Calculations on Ta3GeSi5 (Cm) with AM05 yield a calculated band gap of 0.0 eV. With GW (G0W0 from PBE), we obtain for SiS2-type BeCl2 (biaxial ε∥ = -2%, (100) plane) a calculated band gap of 9.3 eV. With B3LYP, we obtain for Ba2TiSnO6 (P4/mmm) (+3% biaxial strain in the (110) plane) a calculated band gap of 3.8 eV. Calculations on rock-salt SrTe (Fm-3m) (+1.6% biaxial strain in the (001) plane, other dimensions held) with PBEsol+SOC yield a calculated band gap of 1.4 eV. Experimentally, unstrained SrTe (Fm-3m) has a smallest direct gap of 3.6 eV (optical spectroscopy). Calculations on ordered Hf0.25Ti0.75Se2 (P-4m2) (under 1 GPa) with GGA-PBEsol yield a calculated band gap of 0.0 eV. With HSEsol, we obtain for cubic SrF2 (Fm-3m) a calculated band gap of 9.0 eV. Calculations on ordered Mg0.5Zn0.5O (P3m1) (biaxial ε∥ = +3%, (0001) plane) with LDA yield a calculated band gap of 1.6 eV. In the lab, Mg0.5Zn0.5O (alloy) shows a band gap of 4.5 eV (film, metastable solid solution). Calculations on MgZnZr2O6 (Cm) with r²SCAN yield a calculated band gap of 3.2 eV. With GGA-PBEsol, we obtain for Ti2NbN3 (Immm) (biaxial ε∥ = +1.5%, (001) plane) a calculated band gap of 0.0 eV. Calculations on ordered Hf0.25Zr0.75N (P4/mmm) (biaxial ε∥ = -1.2%, (001) plane) with GGA-PBE yield a calculated band gap of 0.0 eV. Calculations on ScInCS (P3m1) with HSE03 yield a calculated band gap of 1.4 eV. With GW (G0W0 from PBE), we obtain for TiSiO4 (Cmmm) a calculated band gap of 2.9 eV. With SCAN, we obtain for Hf2ZrCN (R3m) (biaxial ε∥ = -1%, (0001) plane) a calculated band gap of 0.0 eV. With GGA-PBE, we obtain for rhombohedral BiFeO3 (biaxial ε∥ = -0.75%, (0001) plane) (remark: doubtful) a calculated band gap of 1.0 eV. With LDA, we obtain for Sn3SeTe2 (P-3m1) a calculated band gap of 0.0 eV. With GGA-PBE, we obtain for a sheet of WMoS4 a calculated band gap of 1.7 eV. Calculations on Ge7C (P3m1) (biaxial ε∥ = +1.6%, (0001) plane) with revTPSS yield a calculated band gap of 0.0 eV. With HSE06@PBE, we obtain for ordered Ga0.75Al0.25N (Cm) ((010) in-plane biaxial strain of -3%, no out-of-plane cell relaxation) a calculated band gap of 4.0 eV. Measurements on Ga0.75Al0.25N (alloy, P63mc) find a band gap of 3.95 eV (film, 106 nm, 300 K, spectroscopic ellipsometry). Calculations on KLiSnN2 (P-4m2) (biaxial ε∥ = -1%, (100) plane) with GW (G0W0 from PBEsol) yield a calculated band gap of 1.3 eV. Calculations on Al3P2As (P3m1) (-1.2% uniaxial strain along [0001]) with GW (G0W0 from LDA) yield a calculated band gap of 1.9 eV. Calculations on TiO2(B) (C2/m) (ε_[010] = +2%, uniaxial) with r²SCAN yield a calculated band gap of 3.0 eV. In the lab, TiO2 (TiO2 (B), C2/m) shows a band gap of 3.0 eV (n-type). With r²SCAN+SOC, we obtain for Ga2O3 (Pna21) (keeping the Al2O3 lattice) a calculated band gap of 4.3 eV. When unstrained Ga2O3 (κ, Pna21) is measured, the band gap is 4.9 eV. With GW (G0W0 from PBE), we obtain for beta-NaS a calculated band gap of 2.9 eV. Calculations on PdAu (R-3m) (-1.2% uniaxial strain along [1-100]) with GGA-PBE yield a calculated band gap of 0.0 eV.